We ran B3LYP on rock-salt CaO (Fm-3m) and found that its calculated band gap is 5.7 eV. As measured, CaO (Fm-3m) has a band gap of 6.9 eV (direct, optical).

We ran DFT (PBEsol) on Au (Fm-3m) (-1.5% biaxial strain in the (110) plane) and found that its density of states within about 0.2 eV of the Fermi level is 0.284 states/eV per atom, its mean Fermi velocity is 13.46 10⁵ m/s, its Drude plasma energy (mean over directions) is 8.941 eV, its resistivity times mean free path, ρλ (mean over directions) is 8.373 10⁻¹⁶ Ω m² and its mean in-plane stress, positive in tension is -0.850 GPa. In the lab, unstrained Au (Fm-3m) shows a plasma energy of 8.7 eV.

We ran revPBE on Si2N2O (Cmc21) (uniaxial [010] strain of +1%) and found that its calculated band gap is 5.3 eV.

We ran DFT (PBEsol) on TiVSi2 (P4/mmm) and found that its resistivity times mean free path, ρλ (along c) is 11.08 10⁻¹⁶ Ω m².

We ran DFT (PBEsol) on rock-salt RbBr (Fm-3m) (under an applied pressure of 4.5 GPa) and found that its shear modulus (Hill average) is 8.69 GPa, its Young's modulus (Hill average) is 24.07 GPa, its elastic constant C11 is 86.75 GPa, its elastic constant C12 is 8.72 GPa and its elastic constant C44 is 0.79 GPa. Measurements on RbBr (Fm-3m) at ambient pressure find a shear modulus of 6.46 GPa, a Young's modulus of 17 GPa (polycrystal, 298 K), a C11 of 31.51 GPa (300 K) and a C44 of 3.8 GPa (295 K). Measurements on RbBr (cubic, Fm-3m) at ambient pressure find a C12 of 5 GPa (single crystal, 300 K).

When TiSiO4 (F-43m) is calculated with MACE-MPA-0 (machine-learned potential), the shear modulus (Hill average) is 26.73 GPa, the Young's modulus (Hill average) is 73.94 GPa, the Poisson's ratio (Hill average) is 0.383, the longitudinal speed of sound in a polycrystal is 8.712 km/s, the transverse speed of sound in a polycrystal is 3.796 km/s and the elastic Debye temperature is 463.5 K.

When B2 CuY is calculated with DFT (PBEsol), the elastic constant C44 is 40.40 GPa, the Poisson's ratio (Hill average) is 0.290, the longitudinal speed of sound in a polycrystal is 4.506 km/s, the transverse speed of sound in a polycrystal is 2.449 km/s and the elastic Debye temperature is 299.4 K. In the lab, CuY (Pm-3m) shows a C44 of 32.3 GPa (300 K, experiment quoted from Morris et al. 2004) and a Poisson's ratio of 0.3 (from measured elastic constants). In the lab, CuY (Pnma) shows a Debye temperature of 260 K (calorimetric, calorimetry 2-80 K).

We ran DFT (PBEsol) on KYSe2 (R-3m) and found that its density is 4.217 g/cm³, its mean distance to the nearest neighbour is 2.960 Å, its lattice constant a is 4.147 Å, its lattice constant c is 22.68 Å and its mean distance from the Se site to its 3 nearest neighbours is 2.859 Å.

We ran WC on AlWTiC (P-6m2) (remark: doubtful: it includes the strain energy of another functional's geometry) and found that its energy of formation is -0.5 eV per atom.

When InAgTe2 (I-42d) is calculated with DFT (PBEsol), the shear modulus (Hill average) is 14.45 GPa, the Young's modulus (Hill average) is 39.12 GPa, the elastic constant C11 is 56.26 GPa, the elastic constant C12 is 38.70 GPa, the elastic constant C13 is 38.81 GPa and the elastic constant C33 is 56.05 GPa.

We ran DFT (PBEsol) on CdAs2 (I4122) (under an applied pressure of 0.5 GPa) and found that its change in volume is -1.095 %.

We ran r2SCAN meta-GGA on Ag2H (P-3m1) and found that its volume is 13 Å³ per atom.

When α-Ge ((001)-plane biaxial strain: +0.75%) is calculated with DFT (PBEsol), the density is 5.241 g/cm³, the mean distance to the nearest neighbour is 2.463 Å, the shortest distance from Ge to its first shell of neighbours is 2.463 Å, the longest distance from Ge to its first shell of neighbours is 2.463 Å and the strain normal to the (001) plane is -0.577 %. Experiment gives unstrained Ge (diamond cubic, Fd-3m) a density of 5.36 g/cm³.

When BaSi2 (P-3m1) (at the lattice parameters of CaSi2) is calculated with r2SCAN meta-GGA, the density of states within about 0.2 eV of the Fermi level is 0.349 states/eV per atom, the mean Fermi velocity is 6.221 10⁵ m/s, the Drude plasma energy (mean over directions) is 4.563 eV, the Drude plasma energy (along c) is 3.518 eV, the resistivity times mean free path, ρλ (mean over directions) is 17.53 10⁻¹⁶ Ω m² and the resistivity times mean free path, ρλ (in the basal plane) is 15.17 10⁻¹⁶ Ω m².

We ran PET-OMat-S (machine-learned potential) on layered CoLiO2 and found that its volume is 8 Å³ per atom. Experimentally, it has a volume of 8.04 Å³/atom (298 K, diffraction).

We ran DFT (PBE) on cubic diamond (C) ((001)-plane biaxial strain: -1%) and found that its volume is 6 Å³ per atom. Experiment gives unstrained C (Fd-3m) a volume of 5.67 Å³/atom (303 K, diffraction).